Within HSE06, tetragonal Li2CdSiSe4 (space group I-4, tetragonal) is found to have a calculated electronic band gap of 3.44 eV.
tetragonal CaZrCo2 (space group P4/mmm, tetragonal) was studied in rSCAN, where its spin polarization P close to the Fermi level equals -22.08 % and its highest spin magnetic moment among all atomic sites equals 1.295 μB.
orthorhombic LiGaSeS (space group I212121, orthorhombic) was studied in PBEsol, where its polycrystalline P-wave velocity equals 4.322 km s⁻¹, its transverse wave speed cT in a polycrystalline solid equals 2.308 km s⁻¹ and its ΘD (elastic) equals 277.1 K.
When HfO2 (monoclinic, P21/c) is measured, the band gap is 5.7 eV. rutile hafnium oxide (space group P42/mnm, tetragonal) was studied in PBEsol, where its calculated electronic band gap equals 3.89 eV.
Within r²SCAN, orthorhombic CsKS2 (space group Imm2, orthorhombic) is found to have a V/N of 38.9 Å^3/atom.
cubic platinum digermanide (space group Fm-3m, cubic) was studied in HSE06, where its density of states within about 0.2 eV of the Fermi energy equals 0.314 states/eV per atom, its mean Fermi speed equals 8.979 10⁵ m/s, its GH equals 15.81 GPa, its Hill Young's modulus EH equals 45.61 GPa, its C11 equals 157.7 GPa and its C12 equals 119.4 GPa.
Measurements on unstrained CaMoO4 (I41/a) find a highest zone-centre phonon of 877 cm⁻¹ (Raman spectroscopy). Within PBEsol, powellite (calcium molybdate) (+3% uniaxial deformation along [110]) (remark: without LO-TO splitting) is found to have a highest Γ-point phonon frequency of 876 1/cm.
monoclinic Mn3PdPt2Ni6 (space group C2/m, monoclinic) was studied in r²SCAN, where its D_calc equals 11.19 g cm⁻³, its mean nearest-neighbour distance equals 2.599 angstrom, its unit-cell parameter a equals 9.006 angstrom, its length of lattice vector b equals 5.228 angstrom, its unit-cell edge length c equals 6.389 angstrom and its conventional unit-cell parameter β equals 90.38 degrees.
Within r²SCAN, tetragonal strontium magnesium fluoride (space group I41/a, tetragonal) is found to have a formation enthalpy of -3.97 eV atom⁻¹.
trigonal NbTi2C2N (space group P3m1, trigonal) (constrained to the HfTi2C2N lattice) was studied in PBEsol, where its phonon contribution to the basal-plane electrical resistivity at room temperature equals 29.79 uOhm cm, its ρph(300 K) along c equals 38.40 uOhm cm, its λep equals 0.727 and its electronic MFP λe (T = 300 K) equals 3.496 nm.
In experiments on unstrained Co2MnGa (L21, Fm-3m), the ordered moment is 3 μB (for Mn). Heusler Co2MnGa (space group Fm-3m, cubic) (under uniaxial strain of +1.6% in the [110] direction, other dimensions fixed) was studied in PBEsol, where its density of states within about 0.2 eV of the Fermi energy equals 0.579 states/eV per atom, its mean Fermi speed equals 1.883 10⁵ m/s, its spin polarization P close to the Fermi level equals 72.51 %, its highest spin magnetic moment among all atomic sites equals 2.668 μB, its E(ε) − E(0) equals 3.429 meV atom⁻¹ and its uniaxial stress (+ tensile, − compressive) equals 5.959 GPa.
Within MACE-MPA-0 (machine-learned potential), K2CdZrO4 (space group I-4) (remark: doubtful: it relaxed to a cell whose proportions differ from the given one's by over 8%; without LO-TO splitting) is found to have a highest Γ-point phonon frequency of 689 1/cm.